Computed values

r2SCAN gives LaSb$_2$ [#14] (remark: doubtful: it includes the strain energy of another functional's geometry) a formation energy from the elements of -1.01 eV/atom. In experiments on LaSb2 (Cmce), the formation enthalpy is -276 kJ/mol (300 K, direct-reaction isoperibol calorimetry).
LDA gives Ta$_5$NbS$_6$ [#162] a formation energy from the elements of -1.06 eV/atom.
mBEEF predicts that MgYScPt2 [I-4m2] (remark: doubtful: it includes the strain energy of another functional's geometry) has a formation energy from the elements of -1.05 eV/atom.
r2SCAN+SOC gives HfInSn [#63] a formation energy from the elements of -0.24 eV/atom.
mBEEF gives Ti3Sn [Pm-3n] a formation energy from the elements of -0.34 eV/atom.
r2SCAN predicts that K$_2$Ag$_2$TiS$_4$ [#21] has a formation energy from the elements of -1.16 eV/atom.
r2SCAN predicts that Cd$_3$Hg$_2$Zn$_2$Te$_7$ [#160] has a formation energy from the elements of -0.44 eV/atom.
LDA predicts that Cu$_3$Al [#25] (remark: doubtful: it includes the strain energy of another functional's geometry) has a formation energy from the elements of -0.16 eV/atom. Experiment gives Cu3Al (phase not stated) a formation enthalpy of -0.182 eV/atom (298 K).
AM05 gives Al7N2P4As [R3m] (remark: doubtful: it includes the strain energy of another functional's geometry) a formation energy from the elements of -0.51 eV/atom.
HSE06 predicts that Ac$_2$Lu$_2$Te$_3$S$_3$ [#8] has a formation energy from the elements of -2.02 eV/atom.
vdW-DF-cx predicts that VFe3Se4 [P-43m] has a formation energy from the elements of -0.25 eV/atom.
rev-vdW-DF2 predicts that TaNbInC [#164] has a formation energy from the elements of -0.47 eV/atom.